DFT results

Within r2SCAN, Mg2N3Sb (Cmme, no. 67) (spin polarization neglected) is found to have an energy of formation of -0.42 eV/atom.
CaCo2N2Y (P-4m2, no. 115) was studied in r2SCAN, where its energy of formation equals -0.84 eV/atom.
Within r2SCAN+U, CsFeO2 (Ima2) is found to have a largest atomic moment of 3.67 μB, a magnetisation of 0.00 T and a lead of parallel spins over the best other order of -348 meV per magnetic atom. Experimentally, CsFeO2 (Pbca) has an ordered moment of 3.9 μB (for Fe, neutron powder diffraction).
Within r2SCAN+rVV10, CuGaP (F-43m, no. 216) is found to have a density of 5.66 g/cm³, an energy above competing phases of 510 meV/atom, a cohesive energy of 3.40 eV/atom and a states at Fermi level of 0.58 per eV per atom.